Calculated properties

| crystal | space group | case | functional | remark | mean atomic volume [Å³ per atom] | measured |
|---|---|---|---|---|---|---|
| BaSnZrTiO6 | F-43m | - | PBE+U | - | 13.8 | - |
| rhombohedral BiAgSe$_2$ | No. 166 | - | PBEsol | - | 23.7 | volume 24.77 Å³/atom (diffraction) |
| rhombohedral GaIn$_4$Sb$_5$ | No. 160 | at 1.5 GPa | LDA | - | 31.9 | - |
| ScZnTlC2 | P-4m2 | - | RPBE | - | 18.4 | - |
| orthorhombic Hg$_2$STe | No. 59 | - | PET-MAD-S 1.6 (machine-learned potential) | - | 24.9 | - |
| stumpflite (PtSb) | - | - | PBEsol | - | 20.6 | volume 20.10 Å³/atom (diffraction) |
| orthorhombic Ti$_2$ZrHfSi$_8$ | No. 38 | - | PET-OMat-S (machine-learned potential) | - | 15.5 | - |
| monoclinic Zr$_5$Hf$_2$N$_7$ | No. 12 | -2.4% biaxial strain in the (010) plane | PET-OMat-S (machine-learned potential) | - | 11.6 | - |
| ZrAl3-type Pd3Tl | I4/mmm | +1.5% biaxial strain in the (110) plane | MS2 | - | 16.4 | - |
| orthorhombic Nb$_3$Ta$_3$Si$_4$ | No. 38 | +0.8% biaxial strain in the (001) plane | PBE | - | 16.1 | - |
| tetragonal CuO$_4$I | No. 121 | - | revPBE+D3(BJ) | - | 14.6 | - |
| Te2P2O9 | Cc | +1.5% uniaxial strain along [100] | PBEsol | - | 13.3 | unstrained Te2P2O9 (Cc): volume 13.21 Å³/atom (298 K, diffraction) |
| anatase TiO$_2$ | - | - | SevenNet-0 (machine-learned potential) | - | 11.7 | volume 11.37 Å³/atom (298 K, diffraction) |
| rhombohedral C | No. 166 | - | LDA | - | 8.9 | C (Fd-3m): volume 5.67 Å³/atom (diffraction) |
| 2H-CrSe$_2$ | - | - | rev-vdW-DF2 | - | 18.8 | - |
| orthorhombic WVO$_5$ | No. 38 | - | LDA | - | 12.1 | - |
| CuAu-ordered InGaSb$_2$ | - | at 1.5 GPa | r2SCAN | - | 31.0 | - |
| orthorhombic Zr$_2$S$_3$Te | No. 31 | - | LDA | - | 23.1 | - |
| hexagonal InSn$_2$N | No. 194 | - | MACE-MPA-0 (machine-learned potential) | - | 21.8 | - |
| hexagonal Mo$_2$Ti$_2$C$_3$Si | No. 194 | -1.6% biaxial strain in the (0001) plane | SevenNet-0 (machine-learned potential) | - | 11.6 | - |
| orthorhombic Ni$_8$CoFe$_3$ | No. 47 | -2.25% biaxial strain in the (100) plane | EAM (force field) | - | 10.9 | - |
| Lu2FeAl3 | R-3m | - | PET-OMat-S (machine-learned potential) | - | 18.2 | - |
| WS3 | Pm-3m | - | r2SCAN | - | 25.3 | - |
| monoclinic InSc$_3$Y$_2$N$_6$ | No. 12 | - | LDA | - | 12.2 | - |
| trigonal SiGe | No. 156 | +0.5% uniaxial strain along [1-100] | PET-OMat-S+D3(BJ) (machine-learned potential) | - | 21.4 | - |
| monoclinic NbCu$_4$Li$_3$O$_8$ | No. 12 | -1.2% uniaxial strain along [001] | PBEsol | - | 9.5 | - |
| tetragonal SnTiPb$_2$O$_6$ | No. 107 | - | MACE-MPA-0 (machine-learned potential) | - | 13.5 | - |
| Ag3Cu3Sn2 | Pm | - | PBE | - | 17.1 | - |
| monoclinic HfCl$_4$ | No. 13 | - | rev-vdW-DF2 | - | 26.6 | volume 27.35 Å³/atom (diffraction) |
| cubic ReK$_2$Br$_6$ | No. 225 | -1% biaxial strain in the (111) plane | PBE | not the ground state | 33.1 | unstrained ReK2Br6 (Fm-3m): volume 31.65 Å³/atom (diffraction) |
| trigonal TaW$_3$S$_4$Se$_4$ | No. 156 | - | PBE+D3(BJ) | - | 18.9 | - |
| monoclinic WHf$_3$Si$_2$ | No. 5 | - | PBE | - | 17.5 | - |